Calculated properties

FrZnCmS3 (Cmcm) by HSE06 => calculated least direct gap 3.59 eV, calculated band gap with spin-orbit coupling 3.41 eV
BiInO3 (bismuth indate) (R3c) by GW (G0W0@r2SCAN) => calculated least direct gap 4.74 eV, quasiparticle weight at valence top 0.76, quasiparticle weight at conduction bottom 0.81, calculated band gap with spin-orbit coupling 4.07 eV, calculated least direct gap with spin-orbit coupling 4.30 eV
SrUMoO6 (C2/c) by r2SCAN+U => calculated least direct gap 1.19 eV, calculated band gap with spin-orbit coupling 1.06 eV
KTlSiSe3 (C2/m) by HSE06 => calculated least direct gap 2.75 eV, calculated band gap with spin-orbit coupling 2.35 eV, calculated least direct gap with spin-orbit coupling 2.69 eV
Bi2CdSrK2 (Pmc21) by HSE06 => calculated least direct gap 0.22 eV, calculated band gap with spin-orbit coupling 0.00 eV
Pr2PuN4 (Pbam) by HSE06 (remark: 4f levels left out) => calculated least direct gap 1.91 eV
FeICl5 (C2/c) by HSE06 => calculated least direct gap 1.53 eV, calculated band gap with spin-orbit coupling 0.84 eV
demicheleite-(Cl) (bismuth thiochloride) (Pnma) by GW (G0W0@r2SCAN) => calculated least direct gap 2.91 eV, quasiparticle weight at valence top 0.76, quasiparticle weight at conduction bottom 0.80, calculated band gap with spin-orbit coupling 2.18 eV, calculated least direct gap with spin-orbit coupling 2.26 eV; vs observed: band gap = 1.9 eV (powder), band gap = 1.89 eV (SbSI type)
C12H9Br2NO2S (P-1) by HSE06 => calculated least direct gap 4.22 eV, calculated band gap with spin-orbit coupling 4.21 eV
Zn8O2(BO3)3(OH)3 (R32) by HSE06 => calculated least direct gap 4.56 eV, calculated band gap with spin-orbit coupling 4.42 eV
MgGe2VO6 (P21/c) by HSE06 => calculated least direct gap 1.37 eV
ErNbO4 (C2/c) by GW (G0W0@r2SCAN) (remark: 4f levels left out) => calculated least direct gap 5.92 eV, quasiparticle weight at valence top 0.77, quasiparticle weight at conduction bottom 0.80
Cu(NO3)2·6H2O (P-1) by HSE06 => calculated least direct gap 4.53 eV
VLi2NaBr6 (R3) by HSE06 => calculated least direct gap 2.64 eV
RuFeBa2O6 (Fm-3m) by HSE06 => calculated least direct gap 2.31 eV
UH8C14O6 (C2/m) by HSE06 => calculated least direct gap 2.94 eV, calculated band gap with spin-orbit coupling 2.68 eV, calculated least direct gap with spin-orbit coupling 2.75 eV